When FeSn (iron monostannide) [C2/m] (no spin) is calculated with DFT-PBEsol, the atomic volume is 15.9 A^3/atom. Experiment gives FeSn (P6/mmm) a volume of 18.15 Å³/atom (diffraction). When Au4Ag2Li3 [C2/m] is calculated with SOGGA (remark: doubtful: it includes the strain energy of another functional's geometry), the E_f is -0.30 eV/atom. When Cd3CaO4 [Cmmm] (-0.5% biaxial strain in the (001) plane) is calculated with optB88-vdW, the E(ε) − E(0) is 0.451 meV per atom and the average of the two in-plane principal stresses (tension taken as positive) is -1.125 GPa. We ran DFT-PBEsol on Ag2CO3 (silver carbonate) [P21/m] (-1% uniaxial strain along [001]) (remark: doubtful: it relaxed to a cell whose proportions differ from the given one's by over 8%) and found that its directional harmonic mean hole mass ⟨1/m_h*⟩⁻¹ is 1.066 m0, its E(ε) − E(0) is 0.170 meV per atom and its tension-positive uniaxial stress is -0.367 GPa. We ran hybrid DFT (HSE06) on C10H10FeN4O10 [P-1] (at 4.5 GPa) and found that its net magnetic moment μ is 0.11 μB per atom. We ran vdW-DF-cx on Ti2CSn MAX phase and found that its atomic volume is 14.7 A^3/atom. When Zn3Al3Si2TaO14 [P321] is calculated with r2SCAN-L, the electron effective mass m* is 0.46 m0. We ran hybrid DFT (HSE06) on AlIn [Pmma] and found that its density of electronic states g(E) within roughly 0.4 eV on either side of the Fermi level is 0.403 states/eV per atom. When L10 NbIr is calculated with DFT (LDA), the density of electronic states g(E) within roughly 0.2 eV on either side of the Fermi level is 0.822 states/eV per atom and the mean magnitude of the group velocity on the Fermi surface is 6.150 10⁵ m/s. When NpPt2Ge2 [I4/mmm] is calculated with DFT-PBEsol (remark: not the ground state), the net magnetic moment μ is 0.80 μB per atom. When Hf3Au5 [P4/mmm] is calculated with DFT (LDA), the density of electronic states g(E) within roughly 0.2 eV on either side of the Fermi level is 0.543 states/eV per atom. We ran PET-OMat-S (machine-learned potential) on Pd2NiSn4 [R-3m] (+4.5% uniaxial strain along [1-100], other dimensions held) and found that its E(ε) − E(0) is 13.83 meV per atom and its tension-positive uniaxial stress is 4.510 GPa. We ran DFT (r2SCAN) on Ba2HfOS3 [Immm] (-1% biaxial strain in the (001) plane) and found that its atomic volume is 23.8 A^3/atom. When MgBeMn2Te4 [Cm] is calculated with SevenNet-l3i5 (machine-learned potential) (remark: doubtful), the E_f is -0.34 eV/atom. When IrCu4Ag [P3m1] (+3% uniaxial strain along [11-20], other dimensions held) is calculated with HISS, the calculated band-gap energy is 0.00 eV. We ran vdW-DF-C09 on AgCu2Al3 [P-3m1] and found that its density of electronic states g(E) within roughly 0.2 eV on either side of the Fermi level is 0.323 states/eV per atom. When ScNaV2O7 [C2] is calculated with PBEsol+U (remark: doubtful), the directional harmonic mean hole mass ⟨1/m_h*⟩⁻¹ is 3.464 m0. When Cd4Hg6TeS3Se6 [Pm] is calculated with hybrid DFT (HSE06), the calculated minimum direct energy gap is 0.251 eV. When Co3AlS4 [I-42m] is calculated with MACE-MPA-0 (machine-learned potential), the compression modulus is 68 GPa. When Fe5CoPd4 [Cmmm] is calculated with EAM (force field), the VRH shear modulus G is 52.58 GPa, the polycrystalline Young's modulus (Hill) is 142.8 GPa, the Poisson's ratio (Voigt–Reuss–Hill average) is 0.358, the aggregate compressional wave velocity V_P is 4.946 km/s, the polycrystalline transverse sound velocity is 2.323 km/s and the elastic Debye temperature θ_D is 330.9 K. We ran hybrid DFT (HSE06) on Cr4AlGa [P4/nmm] (remark: doubtful: a missing or small moment may come from starting with too little spin, or none) and found that its E_f is 0.59 eV/atom. When CoCu4In [F-43m] (+1.6% biaxial strain in the (001) plane) is calculated with DFT (r2SCAN) (remark: doubtful: the cells may be in different spin or electronic states, so their differences needn't come from the stated change), the spin polarization P close to the Fermi level is -54.81 %, the highest spin moment of any atom is 1.949 μ_B, the E(ε) − E(0) is -14.61 meV per atom and the average of the two in-plane principal stresses (tension taken as positive) is 1.668 GPa. When Mo4GeC2P [P-6m2] is calculated with DFT (r2SCAN), the atomic volume is 13.0 A^3/atom. When C6H4INO [P21] is calculated with GAM (remark: doubtful: it includes the strain energy of another functional's geometry), the E_f is 0.00 eV/atom. We ran hybrid DFT (HSE06) on NaBaAgHfS4 [P-42c] and found that its calculated band-gap energy is 2.68 eV. When SbSeO [I4/mmm] (on the lattice of SbSO) is calculated with TM, the density of electronic states g(E) within roughly 0.2 eV on either side of the Fermi level is 0.131 states/eV per atom. When GaBN2 [P-6m2] (at 4 GPa) is calculated with HSE06+D3, the atomic volume is 11.7 A^3/atom. We ran DFT (r2SCAN) on Fe5RhPt2 [I4/mmm] (+2% biaxial strain in the (001) plane, other dimensions held) and found that its net magnetic moment μ is 2.10 μB per atom. When CaIrAl4Si2 [P4/mmm] is calculated with optB88-vdW, the atomic volume is 18.5 A^3/atom. When Nb3TeSe5 [Cm] is calculated with r2SCAN+D3(BJ), the E_f is -0.90 eV/atom. We ran DFT-PBEsol on RuCo4Ga3 [P4/mmm] and found that its density of electronic states g(E) within roughly 0.2 eV on either side of the Fermi level is 0.819 states/eV per atom, its spin polarization P close to the Fermi level is -1.07 % and its highest spin moment of any atom is 0.472 μ_B. When NaLiVF6 [P312] is calculated with hybrid DFT (HSE06), the calculated band-gap energy is 0.00 eV.